Simulation summary

VMnMg3O5 (space group Cm) / r2SCAN+U / ΔHf -2.64 eV atom⁻¹
Ga2ScN3 (space group I4/mmm) / r2SCAN / ΔHf -0.80 eV atom⁻¹
Al4Fe16Ge3O32 (space group P1) / r2SCAN / ΔHf -1.90 eV atom⁻¹
In2Ca (space group Fd-3m) / r2SCAN / ΔHf -0.47 eV atom⁻¹
Mn2LiO4 (space group Imma) / r2SCAN+U / ΔHf -2.07 eV atom⁻¹ [lab value: Mn2LiO4 (Fd-3m): formation enthalpy -1381 kJ/mol (298 K)]
GaInPb2Te5 (space group Pna21) / r2SCAN+rVV10 / ΔHf -0.41 eV atom⁻¹
ThCr2Si2-type Co2SrSi2 / r2SCAN / ΔHf -0.46 eV atom⁻¹
Ag2Mn4GeTe3 (space group P-4m2) / r2SCAN+rVV10 / ΔHf -0.17 eV atom⁻¹
Nb2SiO5 (space group Fdd2) / r2SCAN / ΔHf -2.53 eV atom⁻¹
Ga2Zn2O5 (space group C2/m) / r2SCAN / ΔHf -1.84 eV atom⁻¹
Ba2AsO4F (space group C2/m) / r2SCAN / ΔHf -2.75 eV atom⁻¹
cubic Cs3Sb (space group Fm-3m) / r2SCAN+rVV10 / ΔHf -0.57 eV atom⁻¹
V(AsO3)(O2) (space group Cc) / r2SCAN / ΔHf -1.52 eV atom⁻¹
Ni8CoSi2 (space group Immm) / r2SCAN / ΔHf -0.25 eV atom⁻¹
HfCoYN3 (space group Pmmn) / r2SCAN / ΔHf -1.39 eV atom⁻¹
PtCuS2 (space group P-4m2) / r2SCAN+rVV10 / ΔHf -0.38 eV atom⁻¹
Fe2CdS4 (space group P-3m1) / r2SCAN+rVV10 / ΔHf -0.51 eV atom⁻¹
MgLiCsH4 (space group R3m) / r2SCAN / ΔHf -0.34 eV atom⁻¹
PtSr5C2S2 (space group Cm) / r2SCAN / ΔHf -1.21 eV atom⁻¹
In2FeSe3S (space group P-1) / r2SCAN+rVV10 / ΔHf -0.62 eV atom⁻¹
ZnSnO (space group R3m) / r2SCAN+rVV10 / ΔHf -0.87 eV atom⁻¹
Fe4Mo3O15 (space group P3) / r2SCAN+U / ΔHf -1.71 eV atom⁻¹
AlIn2O4 (space group P-3m1) / r2SCAN / ΔHf -2.23 eV atom⁻¹
NiBa3Te4 (space group P4/nmm) / r2SCAN / ΔHf -1.59 eV atom⁻¹